First-principles data

Compound  Symmetry  Case  observed  Method  Remark  Result
Ir2Al3  P-3m1  -  -  MACE-MPA-0 (machine-learned potential)  -  formation energy -0.80 eV atom⁻¹
Sr2GaNbO6  I4/m  -  band gap 3.8 eV (powder, diffuse reflectance)  mBJ  -  calculated band gap 4.31 eV
SrPb5S6  C2/m  P = 1.5 GPa  -  PET-OMAD-S (machine-learned potential)  -  lowest optical phonon frequency at Γ (imaginary shown as negative) 48.86 cm-1
SrLaAgSe3  Cmcm  -  -  DFT (PBEsol)  -  formation energy -1.56 eV atom⁻¹
CuAg3Si2Se6  P1  at 0.5 GPa  -  HSE06 hybrid DFT  without LO-TO splitting  highest optical phonon frequency at Γ 466 cm-1
SrAgP  P63/mmc  on the lattice of BaAgP  -  PBE0  -  calculated band gap 1.01 eV
BiNbO4  I41/a  -  -  r2SCAN+rVV10  -  effective mass of electrons 1.00 mₑ
Ca2PdIn  Cmmm  -  -  HISS  -  calculated band gap 0.00 eV
BaRh2GeP  I4mm  -  -  PET-OMAD-S (machine-learned potential)  -  elastic stiffness c44 36.63 GPa; Hill-averaged Poisson ratio 0.282; longitudinal acoustic velocity (polycrystalline average) 4.184 km/s; v_t (polycrystal) 2.304 km/s; elastic-constant Debye temperature T_D 281.3 K
MgZnSe2  R3m  -  -  DFT (PBEsol)  -  compression modulus 55 GPa
Al4N3Sb  Pm  -  -  r2SCAN meta-GGA  -  atomic volume 15.2 A^3/atom
RhNiCuGa  F-43m  -  -  PET-OMat-S (machine-learned potential)  -  longitudinal acoustic velocity (polycrystalline average) 5.105 km/s; v_t (polycrystal) 2.388 km/s; elastic-constant Debye temperature T_D 343.5 K
niobium disilicide  Cmcm  (001) in-plane biaxial strain of +2.4%, no out-of-plane cell relaxation  -  v2-sregTM  -  density of states within about 0.2 eV of the Fermi energy 0.434 states/eV per atom
NbTaC2  R-3m  -  -  rev-vdW-DF2  -  atomic volume 11.2 A^3/atom
NaGaTe2  I4/mcm  -  -  HSE06 hybrid DFT  -  formation energy -0.70 eV atom⁻¹
Mg4SeTe3  I-42m  (001)-plane biaxial strain: -0.8%  -  GW (G0W0@PBE)  -  calculated band gap 3.54 eV
Al2HfZn3  P4/mmm  -  -  DFT (PBEsol)  -  formation energy -0.07 eV atom⁻¹
MgCdS2  Cm  -  -  DFT-LDA  -  atomic volume 23.4 A^3/atom
BeHgCd2S4  R3m  -  -  r2SCAN meta-GGA  -  formation energy -0.67 eV atom⁻¹
CrVO4-type indium vanadate  -  +0.8% [100] uniaxial strain  -  HSE06 hybrid DFT  -  calculated E_g^dir 4.692 eV
HfTi4Mn  C2/m  (001)-plane biaxial strain: -3.6%  -  r2SCAN meta-GGA  -  density of states within about 0.2 eV of the Fermi energy 0.764 states/eV per atom; strain energy per atom 37.51 meV atom⁻¹; average of the two in-plane principal stresses (tension taken as positive) -10.33 GPa
HgGaAlSeTe3  P1  -  -  r2SCAN meta-GGA  doubtful  effective mass of electrons 0.16 mₑ
AgAuAl2O4  P-6m2  superlattice with a 1 + 1 repeat  -  r2SCAN meta-GGA  -  formation energy -2.18 eV atom⁻¹
Ca6Te2S3Se  C2  on the lattice of Sr6Te2S3Se  -  r2SCAN meta-GGA  -  mean distance to the closest neighbouring atom 3.025 Å; ⟨d_NN⟩ (Ca site, 6-fold coordination) 3.160 Å